Simulation summary

rVV10 run on GeCr2SiSe6 (R3) finished: atomic volume = 22.9 Å3/atom
r²SCAN run on SiGeO4 (P21) finished: atomic volume = 15.4 Å3/atom
r²SCAN run on Ba2Se3S (Pc) finished: atomic volume = 32.8 Å3/atom
GGA-PBEsol run on Sn5Pb3S2Se2Te4 (P1) finished: atomic volume = 28.8 Å3/atom
r²SCAN run on Hf5ZrN4 (Pm) finished: atomic volume = 13.9 Å3/atom
LDA run on MgPb4SnSe5S (Pm) finished: atomic volume = 26.1 Å3/atom
r²SCAN run on half-Heusler DyNiSb finished: atomic volume = 21.1 Å3/atom; vs expt.: volume = 20.92 Å³/atom (diffraction)
PET-OMat-S (machine-learned potential) run on TaPb2SiGe4 (P-42m) finished: atomic volume = 28.2 Å3/atom